First-principles data

| crystal | symmetry | case | experimental value | functional | mean atomic volume [Å^3/atom] |
|---|---|---|---|---|---|
| Zr2HfGeO8 | I-4 | - | - | LDA | 10.5 |
| Ca2PtSe | P4/mmm | - | - | PET-MAD-S 1.6+D3(BJ) (machine-learned potential) | 24.7 |
| Y4AsN3 | Pm-3m | - | - | vdW-DF2 | 18.4 |
| InN | F-43m | -1.6% biaxial strain in the (001) plane | unstrained InN (P63mc): volume 15.39 Å³/atom (diffraction) | optB88-vdW | 15.8 |